{"compound": "AlPO4", "space_group": "I-4", "method": "HSE06@PBE", "calculated minimum direct energy gap [eV]": 7.560}
{"compound": "Nb2Pd3O8", "space_group": "P-1", "method": "PBEsol", "VRH shear modulus G [GPa]": 29.17, "E_VRH [GPa]": 76.24, "Hill-averaged Poisson ratio": 0.307, "longitudinal acoustic velocity (polycrystalline average) [km s⁻¹]": 4.150, "transverse elastic wave velocity in the polycrystal [km s⁻¹]": 2.190}
{"compound": "MoPtNi2", "space_group": "I-4m2", "method": "HSE06", "remark": "without LO-TO splitting", "maximum zone-center phonon frequency (no LO-TO splitting) [cm^-1]": 257}
{"compound": "RuCuAl6", "space_group": "Fm-3m", "method": "PBEsol", "remark": "doubtful", "density of states within about 0.2 eV of the Fermi energy [states/eV per atom]": 0.416}
{"compound": "ZnMgSe2", "space_group": "P-4m2", "system": "at 6 GPa", "method": "HSE06", "volume per atom [Å³ per atom]": 22.6}
{"compound": "Ga3Tl2P3S3", "space_group": "Pm", "method": "PBEsol", "remark": "doubtful", "direction-averaged optical dielectric constant": 10.15, "isotropically averaged refractive index n(λ → ∞)": 3.186}
{"compound": "SnTaS3Se", "space_group": "P3m1", "method": "LDA", "heat of formation [eV/atom]": -0.73}
{"compound": "Ta2WSi6", "space_group": "C222", "method": "WC", "density of states within about 0.2 eV of the Fermi energy [states/eV per atom]": 0.305}
{"compound": "Sc2MgSe2Te2", "space_group": "P1", "method": "PBEsol", "static εr": 9.5}
{"compound": "Pd2TaP2", "space_group": "P-3m1", "method": "PBEsol", "bulk modulus B [GPa]": 186}
{"compound": "PdSrF6", "space_group": "Fm-3m", "method": "r2SCAN", "lattice parameter a [angstrom]": 8.603, "D_calc [g/cm^3]": 3.213, "average nearest-neighbour interatomic distance [angstrom]": 1.969}
{"compound": "Rb4HClBr2", "space_group": "P2/m", "method": "PBEsol", "heat of formation [eV/atom]": -1.46}
{"compound": "TiNbAgAl5", "space_group": "P4/mmm", "method": "PBEsol", "volume per atom [Å³ per atom]": 16.1}
{"compound": "ZrSe2I2", "space_group": "C2/m", "system": "+2% biaxial strain in the (001) plane", "method": "HSE06+D3(BJ)", "min. optical phonon freq. at Γ (imag. as negative) [cm^-1]": 45.51}
{"compound": "PbSi3Ge4", "space_group": "R3m", "system": "-2.25% equibiaxial strain in (0001)", "method": "v2-sregTM", "density of states within about 0.2 eV of the Fermi energy [states/eV per atom]": 0.176}
{"compound": "lime (CaO)", "method": "r2SCAN", "remark": "without LO-TO splitting", "maximum zone-center phonon frequency (no LO-TO splitting) [cm^-1]": 284, "expt.": "highest zone-centre phonon = 295 cm⁻¹ (infrared dielectric response)"}
{"compound": "BaKSeI", "space_group": "P4/mmm", "method": "HSE06+BSE", "EB of the lowest-lying direct exciton [eV]": 0.553, "excitation energy of the lowest-lying bright excitonic state [eV]": 2.658, "refractive index n at 589 nm with electron-hole interaction": 2.337}
{"compound": "Sc2Te3", "space_group": "P2_1/m", "method": "PBEsol", "remark": "without LO-TO splitting", "maximum zone-center phonon frequency (no LO-TO splitting) [cm^-1]": 265}
{"compound": "Pb3GeO8", "space_group": "R-3", "method": "r2SCAN", "D_calc [g/cm^3]": 9.723, "average nearest-neighbour interatomic distance [angstrom]": 2.005, "lattice parameter a [angstrom]": 7.263, "length of lattice vector c [angstrom]": 9.221, "mean separation ⟨d⟩ between lead and its 6 closest neighbors [angstrom]": 2.196, "mean separation ⟨d⟩ between germanium and its 6 closest neighbors [angstrom]": 1.929}
{"compound": "NiWF6", "space_group": "R-3", "method": "rev-vdW-DF2", "net magnetization [μ_B/atom]": 0.00}
{"compound": "Au3PSe4", "space_group": "I-42m", "method": "r2SCAN", "remark": "without LO-TO splitting", "maximum zone-center phonon frequency (no LO-TO splitting) [cm^-1]": 327}
{"compound": "AuFe4Ti", "space_group": "F-43m", "method": "MACE-MPA-0 (machine-learned potential)", "bulk modulus B [GPa]": 149}
{"compound": "Cs3HF2", "space_group": "P-3m1", "method": "LDA", "volume per atom [Å³ per atom]": 25.6}
{"compound": "Zn2AuPtSr2Si4", "space_group": "C222", "method": "PET-OMat-S (machine-learned potential)", "bulk modulus B [GPa]": 81}